Computed values

According to DFT-r2SCAN, Mg3Sb2 (space group No. 164) ((0001) plane strained biaxially by -2.25%, remaining dimensions unchanged) has a calculated smallest direct gap of 1.899 eV. At the HSE06@PBE level, a sheet of HfSTe (+1.5% equibiaxial in-plane strain) (remark: doubtful) shows an electron affinity of 4.9 eV. According to DFT-PBE, Mn2CaSb2 (space group No. 164) (remark: without LO-TO splitting) has a highest zone-center phonon frequency of 217 cm-1. According to optB86b-vdW, Sn2CuPt (space group No. 164) has a calculated band gap of 0.0 eV. According to PBE+D3, SnSi4C5 (space group I-4) (at 12 GPa) has a volume of 11 Å³/atom. According to DFT-PBEsol, Mo2WTaC4 (space group No. 187) (ε_[1-100] = +1.5%, uniaxial) has a density of states within about 0.2 eV of the Fermi level of 0.304 states/eV per atom, an energy relative to the unstrained cell of 0.749 meV/atom and a uniaxial stress, positive in tension of 1.770 GPa. At the DFT (LDA) level, Ga5InN6 (space group No. 8) (ε_[001] = +2%, uniaxial) shows a hole mass (harmonic mean over directions) of 0.433 m_e, an energy relative to the unstrained cell of 4.660 meV/atom and a uniaxial stress, positive in tension of 6.368 GPa. At the WC level, Cu3VTi2 (space group No. 156) (under 6 GPa pressure) shows a calculated band gap of 0.0 eV. At the PET-OMat-S (machine-learned potential) level, Co3BeO4 (space group No. 121) (remark: not the ground state) shows a bulk modulus of 136 GPa. At the DFT-PBE level, Ba2CsAsBr2 (space group No. 187) (under biaxial strain of -0.75% in the (0001) plane) shows a strain normal to the (0001) plane of 0.393 %. At the DFT (LDA) level, beta-GaS (under biaxial strain of -2.25% in the (0001) plane) shows a volume of 20 Å³/atom. When unstrained GaS (P63/mmc) is measured, the volume is 21.57 Å³/atom (diffraction). According to PET-MAD-S 1.6 (machine-learned potential), a sheet of SnGeBi4Te8 (+3% uniaxial strain in its plane, at right angles to a shortest lattice vector, other dimensions held) has an energy relative to the unstrained cell of 4.319 meV/atom and a uniaxial stress, positive in tension of 1.856 N/m. At the DFT-r2SCAN level, In7P5As2 (space group No. 5) (C2 site ordering, fraction of unlike pairs = 52%) shows a formation energy of -0.4 eV/atom. According to SevenNet-0 (machine-learned potential), GaC2N (space group P2221) (remark: doubtful: it relaxed to a cell whose proportions differ from the given one's by over 8%) has a lowest optical phonon at the zone centre (negative if imaginary) of 169.3 cm⁻¹. According to r2SCAN+D3(BJ), MnC2O6 (space group No. 14) has a lattice constant a of 4.705 Å, a lattice constant b of 6.711 Å, a lattice constant c of 7.719 Å, a density of 2.421 g/cm³, a mean distance to the nearest neighbour of 1.351 Å and a β of the conventional cell of 100.0 °. At the SevenNet-l3i5 (machine-learned potential) level, Ni2GeSi (space group No. 31) (under biaxial strain of +2% in the (001) plane) shows a volume of 13 Å³/atom. According to GW (G0W0 from PBE), B1 PbS has a calculated smallest direct gap of 0.766 eV. In the lab, PbS (Fm-3m) shows a smallest direct gap of 0.41 eV (rocksalt, 300 K). At the DFT-r2SCAN level, AuInI4 (space group R-3m) (remark: doubtful: it includes the strain energy of another functional's geometry) shows a formation energy of -0.4 eV/atom. At the DFT-HSE06 level, SnSi2Ge3 (space group No. 44) shows a calculated band gap of 0.9 eV. At the DFT-PBEsol level, YScTa2O8 (space group P2) (+0.8% uniaxial strain along [010]) (remark: doubtful) shows a mean electron effective mass of 1.72 m_e. At the PBE+U level, Cr3Zn2SbO8 (space group No. 12) shows a volume of 12 Å³/atom. At the DFT-r2SCAN level, SnZrBa2O6 (space group No. 123) (at 8 GPa, starting from the Amm2 structure) shows a calculated band gap of 4.5 eV. When BaZr0.5Sn0.5O3 (alloy, Pm-3m) at ambient pressure is measured, the band gap is 4.2 eV (UV-vis diffuse reflectance at room temperature). At the PW91 level, Cd2Hg2STe3 (space group Pm) (remark: without LO-TO splitting) shows a highest zone-center phonon frequency of 248 cm-1. According to DFT-PBEsol, TaCe3O6Cl3 (space group No. 176) (under biaxial strain of +2.4% in the (0001) plane) has a calculated band gap of 0.0 eV. At the DFT-PBEsol level, BaSeO4 (space group No. 216) (under 2.5 GPa pressure) shows a lattice constant a of 7.459 Å, a density of 4.487 g/cm³, a mean distance to the nearest neighbour of 1.894 Å, a shortest distance from Ba to its first shell of neighbours of 3.085 Å, a longest distance from Ba to its first shell of neighbours of 3.085 Å and a change in volume of -4.789 %. At the DFT-PBEsol level, MgZnO2 (space group R-3m) (remark: doubtful: it includes the strain energy of another functional's geometry) shows a formation energy of -2.2 eV/atom. According to DFT (LDA), GaAlAs2 (space group Cm) (+1% biaxial strain in the (001) plane) has a mean electron effective mass of 0.06 m_e. According to DFT-PBE, VZrHfN3 (space group No. 164) has a density of 9.194 g/cm³, a mean distance to the nearest neighbour of 2.201 Å, a lattice constant a of 3.167 Å, a lattice constant c of 15.08 Å and a mean distance from the V site to its 6 nearest neighbours of 2.143 Å. According to EAM (force field), L12 Au3Pd (space group No. 221) (remark: without LO-TO splitting) has a highest zone-center phonon frequency of 146 cm-1. At the DFT-PBE level, TiGeO4 (space group No. 65) (under biaxial strain of -1.6% in the (001) plane) shows a longest distance from Ti to its first shell of neighbours of 1.975 Å and a strain normal to the (001) plane of 1.003 %. At the DFT-PBE level, a sheet of TaS2 (+1% equibiaxial in-plane strain) shows a work function of 5.0 eV. At the PET-OMAD-S (machine-learned potential) level, Hf2Rh (space group I4/mcm) (+1% biaxial strain in the (100) plane) shows a volume of 19 Å³/atom.